Calculated properties

crystal, symmetry, system, method, remark, result, experiment
MgZn4Se4Te, Imm2, -3.6% (001) biaxial strain, HSE06, -, "calculated direct gap E_g,dir 2.149 eV", -
LaCoPb6, P4/mmm, -, r2SCAN, -, crystallographic density D_x 10.13 g/cc; average nearest-neighbor distance ⟨d_NN⟩ 2.974 Å; length of lattice vector a 4.640 Å; c-axis lattice parameter 10.97 Å; mean first-shell distance ⟨R⟩ for the Pb site 3.194 Å, -
In4BiTe3, I4/mmm, -, r2SCAN, -, volume 30 Å3/atom, -
Ti2WMoCo8, P3m1, +1.8% shear deformation between [0001] and [1-100], r2SCAN, doubtful, net spin moment 1.0 μ_B/atom, -
SbSO, I4/mmm, -, HSE06, -, volume 17 Å3/atom, -
LaCoSn6, P4/mmm, at 0.5 GPa, r2SCAN+rVV10, -, volume 26 Å3/atom, -
C7H3ClN2O2, P-1, at 1.5 GPa, r2SCAN+D3(BJ), -, length of lattice vector a 6.891 Å; b-axis lattice constant 7.105 Å; c-axis lattice parameter 7.558 Å; crystallographic density D_x 1.828 g/cc; average nearest-neighbor distance ⟨d_NN⟩ 1.222 Å; shortest N–neighbor distance in the first coordination shell 1.156 Å, "C7H3ClN2O2 (P-1): a = 7.226, b = 7.761, c = 7.797 Å (single crystal, 294 K, single-crystal X-ray diffraction, on the paper's own axes)"
Sc4In3N7, I4/mmm, +1% (001) biaxial strain, r2SCAN, -, hole effective mass (harmonic mean over directions) 0.521 m_0; strain-induced change in total energy 2.344 meV atom⁻¹; ⟨σ_∥⟩ (tension positive) 3.419 GPa, -